Calculated properties

Ti$_3$VO$_8$ (C222) / r²SCAN / maximum local spin moment 0.917 Bohr magnetons
BaLa$_2$FeS$_5$ (I4/mcm), in the ferromagnetic phase / MS-B86bl / maximum local spin moment 3.299 Bohr magnetons
Ba$_2$PrRuO$_6$ (I4/mmm) / HSE12s / maximum local spin moment 1.622 Bohr magnetons; vs lab value: Ba2PrRuO6 (P21/c): ordered moment 2.2 μB (for Pr, give or take 0.1, at 7 K, by neutron diffraction)
Na$_2$NiSnO$_4$ (P2/m), spin spiral, turn angle 120° / HSE / maximum local spin moment 1.704 Bohr magnetons / total energy relative to the ferromagnetically initialised calculation -2.108 meV per Ni atom
NiAg$_2$Mn$_2$O$_6$ (R3) / SCAN0 / maximum local spin moment 2.981 Bohr magnetons
BaCaMnO$_4$ (I4mm), +1.5% [001] uniaxial strain, lateral dimensions fixed / GGA-PBEsol / maximum local spin moment 2.368 Bohr magnetons / E(ε) − E(0) 1.007 meV/atom / σ (uniaxial, tension positive) 1.579 GPa
FeCuSbAsO$_6$ (R3) / PBEsol+SOC / maximum local spin moment 1.807 Bohr magnetons / largest magnitude of the atomic orbital moment μ$_L$ 0.083 Bohr magnetons
MgMnO$_2$ (P2$_1$/m) / r²SCAN / maximum local spin moment 4.463 Bohr magnetons